DFT results

ZnGeAs2 (space group Pna21) / PET-OMat-S+D3(BJ) (machine-learned potential) / volume 22.6 Å³ per atom [measured: ZnGeAs2 (I-42d): volume = 22.40 Å³/atom (diffraction)]
Pb2SnTiO6 (lead tin titanium oxide) (space group P4/mmm, no. 123), under 6 GPa / PBEsol / volume 12.4 Å³ per atom
TiCoIrAl intermetallic (space group Pmmm, no. 47), +1% biaxial strain parallel to (010) / SevenNet-l3i5 (machine-learned potential) / volume 13.6 Å³ per atom
delta-MoN (space group P63mc), -1% biaxial strain in the (0001) plane / PBEsol / volume 9.7 Å³ per atom [measured: unstrained MoN (P63mc): volume = 10.01 Å³/atom (diffraction)]
RbNiF3 (space group P63/mmc) / PBE / volume 16.7 Å³ per atom
SrO2 (strontium dioxide) (space group Cmmm, no. 65), under 4 GPa / rev-vdW-DF2 / volume 13.8 Å³ per atom [measured: SrO2 (I4/mmm) at ambient pressure: volume = 13.76 Å³/atom (diffraction)]
SrScZnTaO6 (space group F-43m, no. 216) / MACE-MPA-0 (machine-learned potential) / volume 12.7 Å³ per atom
rock-salt CdTe (space group Fm-3m), +1% biaxial strain in the (001) plane / SevenNet-l3i5 (machine-learned potential) / volume 29.2 Å³ per atom [measured: unstrained CdTe (F-43m): volume = 34.01 Å³/atom (diffraction)]
high-temperature clinoenstatite (MgSiO3) (space group C2/c) / LDA / volume 10.5 Å³ per atom [measured: MgSiO3 (Pbca): volume = 10.39 Å³/atom (diffraction)]
NaNbS2 (space group P63/mmc), -2.25% biaxial strain in the (0001) plane / PET-MAD-S 1.6 (machine-learned potential) / volume 17.3 Å³ per atom [measured: unstrained NaNbS2 (P63/mmc): volume = 17.81 Å³/atom (diffraction)]
SiC (space group Cm) / r2SCAN / volume 10.5 Å³ per atom [measured: SiC (R3m): volume = 10.33 Å³/atom (diffraction)]
TiWSi4 (titanium tungsten silicide) (space group Amm2, no. 38) / PBE / volume 14.2 Å³ per atom